DFT results

Formula	Space group	Case	observed	Method	Remark	Calculated E_gap [eV]
NaBO2 (sodium metaborate)	R-3c	-	-	rVV10	-	4.01
InSb (indium(III) antimonide)	-	on the r2SCAN+rVV10 structure	band gap = 0.17 eV (zincblende, 300 K)	HSE06 hybrid DFT	-	0.35
hexagonal perovskite Nb4Ba5O15	-	on the r2SCAN structure	band gap = 3.59 eV (powder, UV-vis diffuse reflectance)	HSE06 hybrid DFT	-	4.15
columbite manganese niobate	-	-	-	revPBE+D3	D3 may have made this false	1.60
K2PdSe10	Pbam	-	-	optB88-vdW	-	0.61
triclinic thallium antimony sulfide	-	on the r2SCAN+rVV10 structure	band gap = 1.42 eV (thermal gap, conductivity vs temperature)	r2SCANh	-	1.98
PrB6 (praseodymium hexaboride)	Pm-3m	on the r2SCAN structure	-	HISS	4f levels left out	0.00
zinc aluminate spinel	Fd-3m	on the r2SCAN structure	-	evGW0	-	7.60
CeWO4Cl	Pc	-	-	B3LYP	-	3.42
potassium niobium sulfide K4Nb2S11	Pca2_1	on the r2SCAN+rVV10 structure	-	TASK	-	2.00
SrFe2As2 (Sr-122)	I4/mmm	-	-	r2SCAN0	-	1.34
OsSe2	Pa-3	-	-	r2SCANh	-	0.60